Calculated properties

* Ca3SiO in No. 74, uniaxially strained by +2% along [100], zero transverse strain: HSEsol calculated minimum direct band gap 0.515 eV; vs measured: unstrained Ca3SiO (Imma): band gap = 0.87 eV (powder, diffuse reflectance)
* ordered In0.5Al0.5Ag3 in No. 123: DFT (PBEsol) B0 111 GPa
* HfV3Mg2C2 in P3m1: PET-OMat-S (machine-learned potential) elastic modulus C44 40.84 GPa, Poisson's ratio (Hill) 0.275, longitudinal sound velocity vl (polycrystalline) 5.462 km s⁻¹, polycrystalline transverse sound velocity 3.045 km s⁻¹, elastic Debye temperature θD 412.3 K
* Pd7Ag in No. 225: DFT-LDA Poisson's ratio (Hill) 0.376, longitudinal sound velocity vl (polycrystalline) 4.923 km s⁻¹, polycrystalline transverse sound velocity 2.198 km s⁻¹, elastic Debye temperature θD 304.2 K
* Ga2Al2PAs3 in P3m1: LC-ωPBE volume per atom 21.3 Å³ per atom
* γ-MgH2 in No. 60: DFT (PBEsol) reciprocal of the direction-averaged inverse hole effective mass 1.079 mₑ
* L10 FePd: DFT-LDA average DOS within approximately ±0.2 eV of the Fermi level 0.620 states/eV per atom, ⟨vF⟩ 4.712 10⁵ m/s, near-EF spin polarization -56.46 %, largest local spin magnetic moment μ_spin 2.827 μB; vs measured: ordered moment = 3.01 μB (for Fe, extrapolated from room temperature to 0 K, by neutron diffraction)
* Hf4ZnGaN2 in No. 187, ε_[11-20] = +1%, uniaxial: PET-OMAD-S (machine-learned potential) total energy per atom referenced to zero strain 0.955 meV atom⁻¹, σ (uniaxial, tension positive) 1.960 GPa
* Sc4SeO2 in No. 166: SevenNet-0 (machine-learned potential) (remark: doubtful: it relaxed to a cell whose proportions differ from the given one's by over 8%) ΔEf -2.18 eV atom⁻¹
* IrRh6In in No. 123: HSE06 hybrid DFT Hill-averaged shear modulus GH 140.5 GPa, Hill Young's modulus EH 357.4 GPa, elastic modulus C11 420.9 GPa, elastic modulus C12 189.8 GPa, elastic modulus C13 185.5 GPa, elastic modulus C33 391.3 GPa
* Pd3Al in No. 194: MACE-MPA-0 (machine-learned potential) volume per atom 15.0 Å³ per atom
* Mo2N in P-31m: PBEsol+DMFT largest persistent d-electron local moment in the paramagnet 0.086 μB, largest instantaneous d-shell magnetic moment 1.758 μB, quasiparticle mass enhancement 1.139
* TiCuGa2 in No. 63: r2SCAN meta-GGA crystallographic density Dx 7.096 g/cm^3, ⟨dNN⟩ 2.521 Å, lattice parameter a 3.864 Å, unit cell dimension b 9.720 Å, unit-cell parameter c 6.252 Å, ⟨dNN⟩ (Ti site, 17-fold coordination) 3.027 Å
* TiCo2Zn3 in No. 65, lattice fixed to that of MnCo2Zn3: BEEF-vdW average DOS within approximately ±0.2 eV of the Fermi level 0.803 states/eV per atom
* β-MoB in No. 63, ε_[010] = -1.6%, uniaxial: HSE06 hybrid DFT calculated bandgap energy 0.00 eV; vs measured: unstrained MoB (β, Cmcm): band gap = 0 eV (metallic, no gap)
* Ca8Zn6AlCd in No. 65: PET-OMat-S (machine-learned potential) B0 31 GPa